Calculated properties

rVV10 predicts that MgHfPd2 (P4/mmm) has an average volume per atom of 18 Å³ per atom. LDA gives K2AuCuTe2 (C2/m) (remark: doubtful) a total (electronic + ionic) dielectric constant of 10. rMS-RPBEl gives PtNi2Ga (I-4m2) an average volume per atom of 12 Å³ per atom. r²SCAN predicts that RhPd5 (P4/mmm) has an average volume per atom of 15 Å³ per atom. Measurements on unstrained AuAl2 (Fm-3m) find a volume of 18.00 Å³/atom (diffraction). PBEsol predicts that purple gold (AuAl2) (+2.4% biaxial strain in the (001) plane) has an average volume per atom of 18 Å³ per atom. HSE06 predicts that In (I4/mmm) (+3% biaxial strain in the (100) plane) has a DOS near EF (about ±0.2 eV) of 0.393 states/eV per atom and an average Fermi velocity of 17.00 10⁵ m/s. HSE06 gives Ge3Si11 (R3m) (+2.4% uniaxial strain along [1-100], other dimensions held) a minimum optical phonon frequency ω_min at the Γ point (imaginary modes negative) of 56.17 1/cm. r²SCAN gives BeZn4SSe4 (R3m) (on the lattice of BeCd4SSe4) a mean NN distance of 2.511 Å and an avg. NN distance at the Zn site (4 neighbors) of 2.578 Å. SevenNet-0 (machine-learned potential) predicts that D1a MoNi4 (-1.5% biaxial strain in the (001) plane) has a minimum optical phonon frequency ω_min at the Γ point (imaginary modes negative) of 167.3 1/cm. r2SCANh gives ordered Sr0.8Ba0.2S (I4/mmm) a calculated energy gap of 3.3 eV. SevenNet-l3i5 (machine-learned potential) predicts that CaZn3In (I4mm) (remark: without LO-TO splitting) has an ω_max(Γ) of 172 1/cm. MS-B86bl predicts that TaRh2Al3 (P4mm) (on the lattice of TaAg2Al3) (remark: doubtful: a control may not isolate what it is meant to, or may not be quite as described) has a DOS near EF (about ±0.2 eV) of 0.470 states/eV per atom. optB88-vdW gives MgYAgAu (I4/mmm) a formation energy from the elements of -0.6 eV atom⁻¹. evGW0@r2SCAN predicts that ordered AgGaSe0.5S0.5Te (C2) (+1% biaxial strain in the (001) plane, other dimensions held) has a calculated energy gap of 1.4 eV. r²SCAN gives ordered ZrMoAl0.75Ga0.25 (Amm2) (-1.2% biaxial strain in the (001) plane) (remark: doubtful) an energy difference ΔE with respect to the unstrained lattice of 5.125 meV atom⁻¹. As measured, AgGaSe2 (I-42d) has a formation enthalpy of -239.4 kJ/mol (298 K, EMF). PET-OMAD-S (machine-learned potential) predicts that AgGaSe2 (P-4m2) has a formation energy from the elements of -0.4 eV atom⁻¹.